Calculated properties

Within DFT-PBEsol, CrVCN in Cm (remark: not the ground state) is found to have a density of states within about 0.4 eV of the Fermi level of 0.831 states/eV per atom and a largest spin moment on one atom of 1.303 μB.

Within PBE+D3(BJ), W₃NbS₄Te₄ in #6 is found to have a density of states within about 0.4 eV of the Fermi level of 0.345 states/eV per atom.

B₂AlP₃ in #156 was studied in DFT (LDA) (remark: doubtful), where its density of states within about 0.4 eV of the Fermi level equals 0.091 states/eV per atom.

RhCo₃ in #187 (P = 20 GPa) was studied in DFT-PBE, where its density of states within about 0.4 eV of the Fermi level equals 1.085 states/eV per atom and its largest spin moment on one atom equals 1.610 μB.

Sr₄Bi₃ in #220 (applied [110]–[001] shear of +2.4%) was studied in PBE+D4 (remark: doubtful), where its density of states within about 0.4 eV of the Fermi level equals 0.548 states/eV per atom.

Within DFT-PBEsol, ordered Hg₂SnS₂Te₀.₅Se₀.₅ in #38 (remark: doubtful) is found to have a density of states within about 0.4 eV of the Fermi level of 0.290 states/eV per atom.

Within DFT-r2SCAN, Mn₂PtPd in #47 is found to have a density of states within about 0.4 eV of the Fermi level of 0.314 states/eV per atom and a largest spin moment on one atom of 4.085 μB. Measurements on Mn2PtPd (L1_0 (CuAu-I type), Pt/Pd disordered, P4/mmm) find an ordered moment of 4.093 μB (for Mn, 296 K, neutron powder diffraction).

Within rev-vdW-DF2, AlB₂N₃ in #156 (remark: doubtful: the average over energy may be far from the value at the Fermi level itself, and can even change the other way) is found to have a density of states within about 0.4 eV of the Fermi level of 0.198 states/eV per atom.

Within DFT-PBEsol, TiTaC₂ in #10 (+1.5% [001] uniaxial strain) is found to have a density of states within about 0.4 eV of the Fermi level of 0.286 states/eV per atom, an energy relative to the unstrained cell of 3.518 meV/atom and a uniaxial stress, positive in tension of 7.278 GPa.

InN in P-6m2 was studied in DFT-PBE (remark: doubtful), where its density of states within about 0.4 eV of the Fermi level equals 0.191 states/eV per atom.

Within DFT (LDA), Li₄MoFe₃P₄ in #38 is found to have a density of states within about 0.4 eV of the Fermi level of 0.588 states/eV per atom, a spin polarisation near the Fermi level of -25.44 % and a largest spin moment on one atom of 1.008 μB.

Within DFT-PBEsol, Hf₃Zr₂TiN₆ in #12 (+3.6% [001] uniaxial strain) is found to have a density of states within about 0.4 eV of the Fermi level of 0.327 states/eV per atom, an energy relative to the unstrained cell of 15.09 meV/atom and a uniaxial stress, positive in tension of 12.42 GPa.